Simulation summary

TaAlB [Cmcm], (100) surface, 6.6 Å film; HISS; electron work function: 4.57 eV
YCuAl [#189], neutral vacancy on the Al sublattice, 27-atom cell; HSE03; electronic DOS in a window of about ±0.4 eV centered on the Fermi energy: 0.487 states/eV per atom
ZrTaSi [#189]; r2SCAN+SOC; atomic volume: 17.9 Å^3/atom
AgBiSTe [#129], (100) surface plane, 4.7 Å film; r2SCAN+SOC; calculated smallest valence-to-conduction band gap at the same k-point: 0.338 eV
Ti2Pd2Sn [#166], (0001) surface plane, 4.7 Å film; r2SCAN; E_surf: 1.73 J/m2
Nb6Mo5Al [#12], neutral vacancy on the Mo sublattice (site 3 of 3), 24-atom cell; MS2; electronic DOS in a window of about ±0.4 eV centered on the Fermi energy: 0.717 states/eV per atom
Pt3Cu8 [#12], Fe dopant on a Pt site (next to 11 Cu and 1 Pt), 1 in 9; r2SCAN; energy of substitution: 0.97 eV
Sr2PtAl [#160], (11-20) surface plane, 8.7 Å film; HSE06 (remark: doubtful); electronic DOS in a window of about ±0.2 eV centered on the Fermi energy: 0.647 states/eV per atom
Mo2SSe2Te [#8], isolated sheet, 4 layers; r2SCAN+D3(BJ) (remark: doubtful); EA: 4.17 eV
rubidium copper trichloride (RbCuCl3) [#140], (100) surface plane, 14.1 Å film; r2SCAN (remark: doubtful: the k-mesh, or the interpolation on it, may be too coarse); electronic DOS in a window of about ±0.2 eV centered on the Fermi energy: 0.123 states/eV per atom
YbRu2Ge2 [I4/mmm], (100) surface, 10.5 Å film; HSE06; calculated band gap Eg: 0.00 eV
RuNi3Cu2 [#156], (11-20) surface plane, 3.8 Å film; PBEsol; electron work function: 4.54 eV
Cr4Ni [#69], (010) surface plane, 7.7 Å film; N12 (remark: doubtful: it includes the strain energy of another functional's geometry); E_surf: 3.13 J/m2
SrRh2Zn2 [I4/mmm]; r2SCAN; lattice parameter along the a axis: 4.270 Å; lattice constant c: 20.73 Å
fergusonite dysprosium orthoniobate; HISS; calculated band gap Eg: 5.90 eV; vs expt.: band gap 4.9 eV (monoclinic fergusonite, powder, 300 K, diffuse reflectance)
Ag4CuIn [#38], (010) surface plane, 7.4 Å film; r2SCAN; electron work function: 4.09 eV
Nb2WCrC2 [#99], (110) surface plane, 6.7 Å film; BLYP (remark: doubtful: it includes the strain energy of another functional's geometry); E_surf: 1.69 J/m2
Ru4FeAl5 [#123], (110) surface plane, 6.3 Å film; PBEsol; net magnetic moment μ: 0.22 μ_B/atom
TaNbIn [I4mm]; PBEsol; electronic DOS in a window of about ±0.4 eV centered on the Fermi energy: 0.817 states/eV per atom
dicesium plutonyl tetrachloride (Cs2PuO2Cl4) [#12], N dopant on an O site, 25% N; LDA+U; cell spin magnetic moment: 3 μ_B; largest single-site spin moment (m_max): 2.338 μ_B
MoPt2 [#71], (100) surface plane, 5.5 Å film; PBEsol; E_surf: 2.53 J/m2
Sc2Zn3Si [Fmmm], neutral Zn vacancy (site 2 of 2), 36-atom cell, from the pure elements; PBEsol; E_f: 1.47 eV
BaSrSn4O6 [#38]; HSE06; calculated density: 5.548 g/cc; average nearest-neighbour interatomic distance: 2.161 Å; lattice parameter along the a axis: 7.972 Å; b: 6.169 Å; lattice constant c: 9.687 Å; mean bond length at the Ba site for 5-fold coordination: 2.765 Å
FeB4O7 [#63], Al dopant on a B site (site 2 of 2), 1 in 16; PBEsol+DMFT; largest screened d-shell local moment in the paramagnetic phase: 3.880 μ_B; maximum equal-time d-shell moment: 3.895 μ_B
Ca3YAl8 [#156], neutral Al-on-Ca antisite defect (next to 12 Al, 1 Ca and 3 Y), 36-atom cell, from the pure elements; optB88-vdW (remark: doubtful: it includes the strain energy of another functional's geometry); E_f: 1.46 eV
Au2Cu3InSn6 [P-3m1], neutral Sn vacancy (site 2 of 3), 36-atom cell, from the pure elements; PBEsol (remark: doubtful); E_f: 1.33 eV
Sc3PdNi2 [#123], (110) surface plane, 8.9 Å film; PBEsol; calculated band gap Eg: 0.00 eV
ZrTiSn2Se8 [#3]; HSE06+D3(BJ); calculated band gap Eg: 0.62 eV
WVO4 [#31], (100) surface plane, 5.6 Å film; r2SCAN+rVV10 (remark: doubtful: it includes the strain energy of another functional's geometry); E_surf: 1.50 J/m2
Ba4CaTe5 [#166], (11-20) surface plane, 4.8 Å film; PBEsol; EA: 2.18 eV
Ti3Ga, (111) film, about 9 Å thick; LDA; electron work function: 4.53 eV
NaH2I [#11], isolated sheet, 3 layers; r2SCAN+D3(BJ); cleavage energy: 0.08 J/m2